| compound | space group | theory | remark | volume per atom [Å³ per atom] | lab value |
|---|---|---|---|---|---|
| Ga6Al2In4As3Sb9 | Cm | PBEsol | - | 29.0 | - |
| ordered In0.5Ga1.5O3 | R3 | MACE-MPA-0 (machine-learned potential) | - | 10.7 | - |
| intermetallic PtNi3Al4 | P4/mmm | SevenNet-l3i5 (machine-learned potential) | - | 12.7 | - |
| cotunnite-type ZrO2 | Pnma | SevenNet-0 (machine-learned potential) | - | 10.6 | ZrO2 (P21/c): volume = 11.88 Å³/atom (diffraction) |
| ordered GaAl0.5In0.5O3 | R3 | MACE-MPA-0 (machine-learned potential) | - | 10.4 | - |
| α-quartz GeO2 | P3_221 | rigid-ion Morse (force field) | - | 16.6 | volume = 13.54 Å³/atom (298 K, diffraction) |
| vanadium niobium oxide VNbO4 | I-4m2 | PBEsol | - | 12.0 | - |
| Hf3Ge2SiN8 | C2/m | SevenNet-l3i5 (machine-learned potential) | - | 11.6 | - |
| silver copper oxide AgCu3O2 | R-3m | PBEsol | - | 13.8 | - |
| monoclinic NiP2 | C2/c | PBEsol | - | 14.2 | volume = 14.59 Å³/atom (diffraction) |
| platinum germanide Pt3Ge | C2/m | PET-MAD-S 1.6 (machine-learned potential) | - | 15.5 | - |
| PdSeS | P2_1/c | PET-OMAD-S (machine-learned potential) | - | 20.1 | - |
| beta-MnO2 | - | CHGNet 0.3.0 (machine-learned potential) | not the ground state | 9.8 | volume = 9.21 Å³/atom (diffraction) |
| PbSnSeTe | R3m | PBEsol | - | 29.7 | - |
| 3C-Ag | - | SevenNet-0 (machine-learned potential) | - | 18.1 | volume = 17.06 Å³/atom (diffraction) |
| cesium iodide CsI | Fm-3m | LDA | - | 52.1 | CsI (Pm-3m): volume = 47.62 Å³/atom (diffraction) |